Simulation summary

| crystal | space group | system | experiment | method | remark | result |
|---|---|---|---|---|---|---|
| α-GeTe | R3m | at 1.5 GPa | GeTe (rhombohedral ferroelectric, R3m) at ambient pressure: highest zone-centre phonon = 127 cm⁻¹ (Raman scattering) | SevenNet-l3i5 (machine-learned potential) | without LO-TO splitting | maximum zone-center phonon frequency (no LO-TO splitting) 113 cm⁻¹ |
| PbV2SnO6 | Fm-3m | - | - | DFT-PBE | - | net magnetic moment μ 0.07 μB/atom |
| Ta2NbMo2C5 | I4/mmm | -3% biaxial strain in the (001) plane | - | DFT-PBE | - | unit cell dimension a 3.039 Å; cell parameter along the c axis 22.56 Å; D_calc 11.27 g cm⁻³; average distance from each atom to its closest neighbor 2.150 Å; minimum distance from Mo to its nearest neighbors 2.149 Å; longest Mo bond length in the first coordination shell 2.278 Å |
| cubic BaCl2 | Fm-3m | -0.75% uniaxial strain along [001] | - | GW (G0W0 from PBE) | - | computed minimum vertical band gap 7.793 eV |
| hcp aluminium | - | hexagonal close-packed starting structure | Al (Fm-3m): Poisson's ratio = 0.355 (298 K), longitudinal speed of sound = 6.35 km/s (commercial purity 1100-O) | DFT (r2SCAN) | - | c13 61.23 GPa; c33 141.4 GPa; c44 20.37 GPa; E − E(P63/mmc) 20.86 meV per atom; isotropic Poisson ratio (VRH) 0.348; polycrystalline longitudinal sound velocity 6.788 km s⁻¹ |
| Li4NCl | R-3m | -2% biaxial strain parallel to (0001) | - | DFT-PBEsol | - | computed E_g 1.61 eV |
| Sc2MgSnO6 | P-6m2 | - | - | MACE-MPA-0+D3(BJ) (machine-learned potential) | - | Hill shear modulus 32.30 GPa; modulus of elasticity (Hill average) 90.42 GPa; c11 198.1 GPa; c12 179.6 GPa; c13 95.56 GPa; c33 223.8 GPa |
| Li2CaGeO4 (lithium calcium germanate) | I-42m | under biaxial strain of -1.5% in the (001) plane, other dimensions fixed | - | PW91 | - | computed E_g 4.38 eV |
| pseudobrookite-type magnesium dititanate | - | -2% biaxial strain parallel to (001) | - | SevenNet-l3i5 (machine-learned potential) | - | energy relative to the unstrained structure 10.35 meV per atom; mean in-plane stress (negative in compression) -7.244 GPa |
| GdRhPdSi2 | P4/nmm | - | - | PBE+U | - | net magnetic moment μ 1.43 μB/atom |
| 6H-germanium carbide | - | input structure: variant 1 in space group P63mc | - | HSE03 | - | computed E_g 2.70 eV |
| Ga4Al3As7 | R3m | - | - | PET-OMat-S (machine-learned potential) | - | Θ_D (elastic) 341.9 K |
| CaCl2-type vanadium(IV) oxide | - | - | - | LAK | doubtful: it includes the strain energy of another functional's geometry | E − E(Pnma) -30.79 meV per atom |
| InAlSn2O6 | R3 | - | - | MACE-MPA-0 (machine-learned potential) | - | frequency of the lowest Γ-point optical mode (negative values denote imaginary frequencies) 76.24 cm⁻¹ |
| Zr2GeSiO8 | I-4 | uniaxial strain ε = -2.4% along [001] | - | DFT-PBE | - | electron effective mass 1.66 m₀ |
| NbS2 (niobium(IV) sulfide) | - | freestanding sheet, in the unit cell of VS2 | - | DFT-PBEsol | - | computed E_g 0.00 eV |
| YSc2N3 | P-3m1 | uniaxial strain ε = -2% along [0001] | - | DFT-PBE | - | energy relative to the unstrained structure 5.583 meV per atom; uniaxial stress (tension positive) -6.925 GPa |
| LaCrGe3 | P6_3/mmc | - | ordered moment = 1.4 μB (hexagonal perovskite, for Cr, 5 K, neutron powder diffraction) | PW91 | - | electronic DOS in a window of about ±0.2 eV centered on the Fermi energy 0.339 states/eV per atom; DOS spin polarization near E_F -44.46 %; maximum atom-resolved spin moment 1.748 μB |
| B2 AuCd | Pm-3m | +0.8% biaxial strain in the (001) plane | - | PET-MAD-S 1.6 (machine-learned potential) | without LO-TO splitting | maximum zone-center phonon frequency (no LO-TO splitting) 114 cm⁻¹ |
| Re3B | Cmcm | -2.25% biaxial strain parallel to (001) | - | DFT (LDA) | - | electronic DOS in a window of about ±0.2 eV centered on the Fermi energy 0.537 states/eV per atom; energy relative to the unstrained structure 24.10 meV per atom; mean in-plane stress (negative in compression) -14.48 GPa |
| NbPt3S6Se2 | P2/m | pressurized to 8 GPa | - | r2SCAN+rVV10 | - | computed E_g 0.00 eV |
| laffittite (AgHgAsS3) | - | - | optical gap = 1.9 eV (at an unstated temperature) | LAK | - | computed minimum vertical band gap 1.769 eV |
| YSc2Al3N6 | Amm2 | - | - | PET-OMAD-S+D3(BJ) (machine-learned potential) | - | formation energy from the elements -1.58 eV atom⁻¹ |
| ordered Cd0.75Zn0.25 | Pm-3m | - | - | DFT-PBE | - | electronic DOS in a window of about ±0.2 eV centered on the Fermi energy 0.344 states/eV per atom |